Calculated properties

When Cu replacing Mg (CuMg) in MgIn2GeN4 [I-42m] (1/5 substitution) is calculated with r²SCAN+rVV10, the net magnetic moment of the simulation cell (spin only) is 1 μ_B and the largest local spin magnetic moment μ_spin is 0.531 μ_B.
When Au replacing Zn (AuZn) in CaZnAl [C2/m] (1/12 substitution) is calculated with r²SCAN+rVV10, the substitution energy is -1.06 eV.
We ran r2SCAN on Zr2AlN [R-3m] and found that its volume per atom is 16.4 Å³/atom.
We ran r²SCAN+SOC on a neutral vacancy on the Al sublattice (VAl) in In2AlN2As [Imm2] (30 atoms per supercell) and found that its DOS within ~0.4 eV of EF is 0.100 states/eV per atom.
In the lab, La2O3 (A-type, P-3m1) shows a formation enthalpy of -1793.7 kJ/mol (298 K). We ran LDA on cubic lanthana (remark: doubtful: it includes the strain energy of another functional's geometry) and found that its heat of formation is -3.73 eV atom⁻¹.
We ran r2SCAN on ZnPb3Si2 [Pn-3m] and found that its crystal density is 7.634 g cm⁻³, its nearest-neighbor distance averaged over all atoms is 2.972 Å, its cell length a is 6.863 Å, its average bond length from Zn to its 4 closest atoms is 2.972 Å and its average bond length from Pb to its 4 closest atoms is 2.972 Å.
When SnZrS3 (Pnma) is measured, the band gap is 1.16 eV (powder, optical measurement). When SnZrS3 [Pnma] is calculated with r²SCAN+D3(BJ), the calculated Eg^dir is 1.146 eV.
We ran r²SCAN-L on the (11-20) surface of Rh3Cu [P-6m2] (8.0 Å film) (remark: doubtful: it includes the strain energy of another functional's geometry) and found that its surface formation energy is 2.14 J/m2.
We ran r²SCAN+rVV10 on Al replacing Sn (AlSn) (site 1 of 2) in NaLiSn2Br6 [R3] (1/6 substitution) and found that its net magnetic moment of the simulation cell (spin only) is 1 μ_B and its largest local spin magnetic moment μ_spin is 0.389 μ_B.
We ran HSEsol on Hg3S2Te [Cc] and found that its calculated energy gap is 0.00 eV.
We ran r2SCAN on a neutral Ga-on-Mg antisite defect (GaMg) in Mg3Y3Cu2Ga [P31m] (27 atoms per supercell) and found that its DOS within ~0.4 eV of EF is 0.625 states/eV per atom.
As measured, FeSi2 (Cmce) has a band gap of 0.87 eV (β, pseudo-direct, approximate). When β-iron disilicide is calculated with evGW0@PBEsol, the calculated largest Eg near the Fermi energy is 0.984 eV and the calculated HOMO-LUMO energy gap ΔEHL is 0.984 eV.
When Sr8TeSe3H8 [C2/m] is calculated with PET-OMat-S (machine-learned potential), the transverse acoustic velocity vT in polycrystalline form is 2.072 km s⁻¹ and the θD from the mean sound velocity is 249.1 K.
We ran r2SCAN on a neutral vacancy on the Ge sublattice (VGe) (next to 6 Ni and 3 Ti) in TiNiGe [P31m] (27-atom cell, μi = μi(pure element)) and found that its defect formation energy is 2.26 eV.
When Ni2Ge (dinickel germanide) [P63/mmc] is calculated with PBEsol+DMFT, the largest paramagnetic-state d-shell local moment at long times is 0.085 μ_B and the largest instantaneous d-shell moment m_inst is 0.994 μ_B.
We ran r2SCAN on WMo4Ge10 [Fmmm] and found that its DOS within ~0.4 eV of EF is 0.207 states/eV per atom.
When Nb replacing Ti (NbTi) in Ti2IrRhCo2Al2 [P-4m2] (1/8 substitution) is calculated with PBEsol, the DOS within ~0.4 eV of EF is 0.612 states/eV per atom, the spin polarization near the Fermi level is 26.12 %, the net magnetic moment of the simulation cell (spin only) is 8.337 μ_B and the largest local spin magnetic moment μ_spin is 0.998 μ_B.
When V2CdBr6 [C2/m] is calculated with LDA (remark: not the ground state; doubtful), the harmonic average of the effective mass of holes over crystal directions is 4.142 m0.
We ran N12 on the (010) surface of Cs2AgVS4 [Fddd] (17.4 Å film) (remark: doubtful: it includes the strain energy of another functional's geometry) and found that its surface formation energy is 0.15 J/m2.
When the (010) surface plane of BaMo2F8 [Immm] (film thickness 4.2 Å) is calculated with r2SCAN (remark: not the ground state), the EA is 3.32 eV.
When the (101) surface plane of Sc3Ru2Al [P4/mmm] (film thickness 12.3 Å) is calculated with r²SCAN+SOC, the calculated energy gap is 0.00 eV.
We ran HSE12s+SOC on Mg4Bi3 [I-43d] and found that its DOS within ~0.4 eV of EF is 0.373 states/eV per atom.
When Co2ZnSn4 [R-3m] is calculated with MACE-MPA-0 (machine-learned potential), the stiffness matrix element C44 is 36.48 GPa, the Voigt-Reuss-Hill Poisson ratio ν_VRH is 0.295, the longitudinal sound speed in the polycrystalline material is 4.088 km s⁻¹, the transverse acoustic velocity vT in polycrystalline form is 2.204 km s⁻¹ and the θD from the mean sound velocity is 272.0 K.
When CoPt4Ni3Si8 [Pm] is calculated with r2SCAN, the DOS within ~0.4 eV of EF is 0.242 states/eV per atom.
We ran v2-sregTM on MgAgAs-type ErAuSn and found that its DOS within ~0.2 eV of EF is 2.629 states/eV per atom, its average vF is 0.509 10⁵ m/s, its spin polarization near the Fermi level is -93.49 % and its largest local spin magnetic moment μ_spin is 2.806 μ_B.
When a neutral vacancy on the Hf sublattice (VHf) (site 1 of 2) in Hf3TiN2 [Amm2] (24-atom cell, μi = μi(pure element)) is calculated with r2SCAN, the defect formation energy is 3.58 eV.
When Ag replacing Cu (AgCu) in Cu2In2S3Te [C2] (1/8 substitution) is calculated with r2SCAN, the substitution energy is 0.25 eV.
We ran r²SCAN+D3(BJ)-ATM on a neutral vacancy on the Y sublattice (VY) in YMo2Si2C [P4/mmm] (48 atoms per supercell) and found that its DOS within ~0.4 eV of EF is 0.469 states/eV per atom.
When P replacing N (PN) in Ca4Sn2N [I41/amd] (1/4 substitution) is calculated with HSE06, the DOS within ~0.4 eV of EF is 0.399 states/eV per atom.
When bulk SrTe (Fm-3m) is measured, the smallest direct gap is 3.6 eV (optical spectroscopy). We ran sX-LDA on the (10-10) surface plane of SrTe (strontium telluride) [P63/mmc] (film thickness 11.9 Å) and found that its calculated Eg^dir is 2.194 eV.
We ran r2SCAN on Sr5CaSeTe5 [Cm] and found that its heat of formation is -2.06 eV atom⁻¹.
We ran SevenNet-l3i5+D3(BJ) (machine-learned potential) on the (10-11) surface plane of Ce2SeF4 [R-3m] (film thickness 10.5 Å) and found that its surface formation energy is 1.02 J/m2.